First-principles data

Task: estimate the r²SCAN result for Ir3MgP2 (C2/m).
Answer: interband ε2 (0.5 eV) 33, interband ε2 (0.75 eV) 24, interband ε2 (1 eV) 16, interband ε2 (1.25 eV) 20, interband ε2 (1.5 eV) 19 and interband ε2 (2 eV) 19

Q: What does r2SCAN+rVV10 give for VPS4 (C2/m)?
A: The electron mass (along b) is 0.16 m_e, the electron mass (at 29° from [101]) is 0.82 m_e and the electron mass (at 14° from [10−1]) is 16 m_e.

Task: estimate the r2SCAN+U result for CoCaF5 (C2/m).
Answer: distance to the next valence band of its spin 0.00 eV

Task: estimate the r²SCAN result for In2Ca3 (C2/c).
Answer: formation energy -0.5 eV/atom

Q: What does r2SCAN+U give for Ta3UO10 (Fddd)?
A: The sizes of spin moments (with spin-orbit coupling, U) is 0.73 μB and the net spin moment (with spin-orbit coupling) is 0.94 μB per formula unit.

Task: estimate the r2SCAN+U result for VNb3Ra4O12 (Im-3m).
Answer: states at Fermi level with spin-orbit coupling 0.17 per eV per atom

Q: What does r²SCAN give for HgKF4 (I4/mcm)?
A: The mean Bader basin volume (K) is 18.5 Å³, the mean Bader basin volume (Hg) is 17.2 Å³ and the mean Bader basin volume (F) is 15.7 Å³.

Q: What does r2SCAN+rVV10 give for CsTcH2Br8 (P-1)?
A: The electrons per atom (filled shells, Br 4p) is 5.3 and the band centre from the valence band top (filled shells, Br 4p) is -1.92 eV.

Q: What does r²SCAN give for Y3GeO2 (Immm)?
A: The resistivity times mean free path along worst axis is 26.9 ×10⁻¹⁶ Ω m².

Task: estimate the r2SCAN+rVV10 result for La4N2Te2Se (C2/m).
Answer: gap slope with pressure -47.9 meV/GPa, calculated gap slope with log volume 2.51 eV, calculated least direct gap slope with log volume 2.51 eV and hydrostatic bulk modulus 52.5 GPa

Q: What does r2SCAN+rVV10 give for Tl2LiAsBr6 (R-3)?
A: The electron density of states mass is 1.8 m_e, the effective density of conduction states at 300 K is 5.9e+19 per cm³, the distance to the next conduction band is 0.59 eV, the hole mass is 2.1 m_e, the hole density of states mass is 5.7 m_e and the effective density of valence states at 300 K is 3.4e+20 per cm³.

Task: estimate the r2SCAN+rVV10 result for Cs2MnSnTe4 (Fddd).
Answer: volume 41 Å³/atom
Measurements on Cs2MnSnTe4 (Fddd) find a volume of 41.67 Å³/atom (diffraction).

Task: estimate the r2SCAN+U result for Sr2MnRhO6 (I4/m).
Answer: field gradient Vzz (Sr) -3.61 ×10²¹ V/m², field gradient's asymmetry (Sr) 0.00, quadrupole coupling size (Sr) 26.6 MHz, highest NQR line (Sr) 4.43 MHz, field gradient Vzz (Mn) 0.65 ×10²¹ V/m² and field gradient's asymmetry (Mn) 0.00

Task: estimate the r2SCAN+U result for double perovskite ReNiSr2O6.
Answer: mean Bader basin volume (Sr) 15.6 Å³, mean Bader basin volume (Ni) 8.3 Å³, mean Bader basin volume (Re) 9.1 Å³ and mean Bader basin volume (O) 12.2 Å³

Q: What does r2SCAN+U give for Cr4Si4O13 (P-1)?
A: The electron effective mass is 7.50 m_e.

Task: estimate the r2SCAN+U+rVV10 result for ThFeBr6 (C2/c).
Answer: mean spins with what they induce (Fe) 4 μB